NbRh2Co (P4/mmm) by HSE (remark: without LO-TO splitting) -> highest optical phonon frequency at Γ 251 1/cm
ordered Ge0.875Si0.125 (P-4m2), ε_[100] = +2%, uniaxial by GGA-PBEsol -> wavenumber of the lowest-lying optical phonon at the Brillouin zone centre (negative if imaginary) 67.04 1/cm
Cs2LuScS4 (R-3m) by r²SCAN -> single-crystal elastic constant C13 25.43 GPa, single-crystal elastic constant C33 104.5 GPa, single-crystal elastic constant C44 28.28 GPa, ν_VRH 0.242, aggregate compressional wave velocity VP 4.341 km/s, aggregate shear-wave velocity VS 2.533 km/s
Pd4In3 (R-3), ε_[1-100] = +1.5%, uniaxial by r²SCAN -> c-axis lattice parameter 5.604 angstrom, density ρ 10.63 g/cm³, average distance from each atom to its closest neighbor 2.740 angstrom, d_min(Pd–first shell) 2.726 angstrom, longest center-to-vertex distance in the Pd coordination polyhedron 3.608 angstrom, mean transverse strain ε_trans -0.596 %
Ag2HfCl6 (R-3) by DFT-LDA (remark: doubtful) -> harmonic mean of the directional hole effective masses 1.829 m_e
CSe2 (Cmce), at a pressure of 4 GPa by r2SCAN+D3(BJ) -> G_VRH 9.92 GPa, Young's modulus E in the Hill approximation 26.52 GPa, ν_VRH 0.337
Ca2VO4 (Pbam), spins ferromagnetic by GGA-PBEsol -> magnetic moment 0.1 μB/atom
Mo2FePt9 (P4/mmm) by PET-OMat-S (machine-learned potential) -> bulk modulus B 227 GPa
bcc Ag, at a pressure of 7.5 GPa by r²SCAN -> calculated Eg 0.0 eV [measured: Ag (Fm-3m) at ambient pressure: band gap 0 eV (a metal, no gap)]
Sr2Mg2SiSn (P21/m), on the lattice of Sr2Mg2SiGe by HISS -> calculated Eg 0.0 eV
TaMoCo3Al3 (Pmm2) by rVV10 -> DOS within ~0.2 eV of EF 0.800 states/eV per atom, spin polarisation in the vicinity of the Fermi level -18.76 %, maximum site-projected spin moment 1.349 μ_B, E_MAE (easy axis > 0) 0.000 meV atom⁻¹, magnetocrystalline anisotropy energy per unit volume (positive values favor an easy axis) 0.001 MJ/m³, local orbital moment on the most magnetic species 0.044 μ_B
Sr2ZrIrO6 (C2/m), at a pressure of 6 GPa by DFT-LDA -> calculated Eg 0.0 eV
Co2NiCu (P4mm) by r²SCAN -> ΔHf 0.0 eV/atom
SnPbSeTe (P4/nmm), (001) biaxial strain, ε∥ = +1.5%, ε⊥ = 0 by rev-vdW-DF2 -> mean in-plane stress (negative in compression) 1.755 GPa
HfCuGa (Pnma), constrained to the HfCuSi lattice by r²SCAN -> average distance from each atom to its closest neighbor 2.481 angstrom, average Ga-site bond length (9 nearest neighbors) 2.606 angstrom
ordered Sc0.2Al0.8N (Immm), (001)-plane biaxial strain: -1.2% by HSE -> calculated Eg 2.9 eV [measured: Sc0.2Al0.8N (wurtzite, P63mc): band gap 5.4 eV (film, optical absorption)]
CsICl6 (R-3), (0001)-plane biaxial strain: -4.5% by PET-MAD-S 1.6 (machine-learned potential) -> volume per atom 30 Å3/atom
In2B2PAs3 (Cm) by GGA-PBEsol -> volume per atom 19 Å3/atom
Co2PtNi4 (Imm2) by SevenNet-l3i5 (machine-learned potential) -> G_VRH 90.77 GPa, Young's modulus E in the Hill approximation 242.0 GPa, ν_VRH 0.333, aggregate compressional wave velocity VP 5.682 km/s, aggregate shear-wave velocity VS 2.844 km/s, θD^el 419.9 K
Mo3S4Te2 (P3m1) by r2SCAN+D3(BJ) -> cell length a 3.279 angstrom, c-axis lattice parameter 20.02 angstrom, density ρ 5.981 g/cm³, average distance from each atom to its closest neighbor 2.513 angstrom, d_min(Mo–first shell) 2.427 angstrom, longest center-to-vertex distance in the Mo coordination polyhedron 2.684 angstrom
MgVI4 (C2/m), magnetic configuration: parallel by PBEsol+SOC -> magnetic moment 0.5 μB/atom
LiLu2NbO6 (P21/c) by r2SCAN+SOC -> electron effective mass m* 1.35 m_e
Rh4Co5Ni (P-6m2), ε_[11-20] = +1%, uniaxial by PBEsol+DMFT -> maximum PM-phase persistent d-shell moment 0.960 μ_B, largest instantaneous d-shell magnetic moment 1.690 μ_B, quasiparticle mass renormalization 2.187
Na2MgSiS4 (I-42m) by GGA-PBEsol -> bulk modulus B 35 GPa
BaVMnP2 (I-4m2), (001) biaxial strain, ε∥ = -2.25%, ε⊥ = 0 by r²SCAN (remark: doubtful) -> DOS within ~0.2 eV of EF 0.397 states/eV per atom, spin polarisation in the vicinity of the Fermi level -34.34 %, maximum site-projected spin moment 2.859 μ_B
In4SeS4 (C2/m) by r²SCAN -> volume per atom 24 Å3/atom
CdSn2O2Cl2 (C2/m) by HSE06+BSE -> BSE refractive index at 589 nm 2.471
MnFe2Al4 (R-3m), at a pressure of 10 GPa by DFT-LDA (remark: doubtful) -> DOS within ~0.4 eV of EF 0.493 states/eV per atom, maximum site-projected spin moment 2.519 μ_B
Rb2PbBr4 (C2/m) by HSE -> cell length a 14.88 angstrom, b 4.504 angstrom, c-axis lattice parameter 9.398 angstrom, density ρ 4.203 g/cm³, average distance from each atom to its closest neighbor 3.172 angstrom, cell angle beta (conventional cell) 118.9 °
natrochalcite-type RbH3Cu2S2O10 by GGA-PBEsol (remark: not the ground state) -> volume per atom 11 Å3/atom
Hf3VS8 (R-3m) by rev-vdW-DF2 -> ΔHf -1.5 eV/atom
Pd2Co3In3 (P-62m) by PET-OMat-S (machine-learned potential) -> ΔHf 0.0 eV/atom